Computed values

compound & space group & system & functional & remark & result & experiment \\
\hline
cubic NiSi2 & Fm-3m, cubic & (111) face, d_slab = 12.4 Å & DFT-LDA & doubtful: it includes the strain energy of another functional's geometry & specific surface energy 1.3 J/m2 & - \\
AgGaSeTe & P3m1 & - & GGA-PBEsol & - & formation energy from the elements -0.2 eV atom⁻¹ & - \\
hexagonal BaNaP & P-62m, hexagonal & - & PBE+D3 & doubtful: the cell isn't fully relaxed & average volume per atom 28 A^3/atom & volume 28.37 Å³/atom (diffraction) \\
RuTe2 & Pa-3 & neutral Ru vacancy, 24-atom cell, Te-rich & DFT-LDA & doubtful: it includes the strain energy of another functional's geometry & energy of formation 1.3 eV & - \\
HfSnS4 & Imma & - & PET-MAD-S 1.6 (machine-learned potential) & - & incompressibility 44 GPa & - \\
rock salt NiO & - & (110) face, d_slab = 7.2 Å & DFT-LDA & doubtful & density of states within about 0.2 eV of the Fermi energy 1.006 states/eV per atom & - \\
wurtzite InP & P63mc & (10-10) surface, 7.2 Å film & GGA-PBEsol & - & computed smallest valence-to-conduction band gap at the same k-point 1.184 eV & InP (P63mc): band gap 1.42 eV (nanostructure, 300 K, photoluminescence) \\
tetragonal CuCaF4 & I4/mcm, tetragonal & neutral hydrogen interstitial, calculated in a cell of 24 atoms & GGA-PBE & - & maximum host-atom displacement 1.029 Å & - \\